First-principles data

At the HSE06 level, LaNaSe4Sn (space group Ama2, no. 40) shows a theoretical least direct gap of 2.53 eV.

At the HSE06 level, MoO3·2H2O (space group C2/m, no. 12) shows a theoretical least direct gap of 4.83 eV.

At the HSE06 level, AsBiCaSrZn (space group Ima2, no. 46) shows a theoretical least direct gap of 1.12 eV, a density of 5.47 g/cm³ and an energy above competing phases of 90 meV/atom.

At the HSE06 level, AuO2Y (space group P63/mmc, no. 194) shows a theoretical least direct gap of 3.62 eV.

According to r2SCAN, CaNb2O4 (space group Pbcm, no. 57) has a theoretical least direct gap of 1.80 eV.

At the HSE06 level, Cl2Si (space group Pnma, no. 62) shows a theoretical least direct gap of 2.85 eV.

According to HSE06, ClLi3Se (space group R3m, no. 160) has a theoretical least direct gap of 4.30 eV.

According to HSE06, Cl12IrSc7 (space group R-3, no. 148) has a theoretical least direct gap of 0.36 eV.

According to r2SCAN, HRb (space group Cmcm, no. 63) has a theoretical least direct gap of 3.34 eV. When HRb (Fm-3m) is measured, the band gap is 4.91 eV (powder, optical transmission).

At the HSE06 level, CuBO2 (space group I-42d) shows a theoretical least direct gap of 3.10 eV.

At the HSE06 level, Bi4O9Y2 (space group C222, no. 21) shows a theoretical least direct gap of 1.91 eV, a theoretical band gap with spin-orbit coupling of 1.35 eV, a density of 7.82 g/cm³ and an energy above competing phases of 63 meV/atom.

According to HSE06, HNa (space group F-43m, no. 216) has a theoretical least direct gap of 5.40 eV.